DFT results

Task: estimate the r2SCAN+rVV10 result for orthorhombic germanium(II) selenide.
Answer: bulk modulus K 29 GPa
When it is measured, the bulk modulus is 37.9 GPa.

Q: What does r²SCAN give for the barium hafnium oxide Ba₂HfO₄ (I4/mmm, No. 139)?
A: The bulk modulus K is 120 GPa.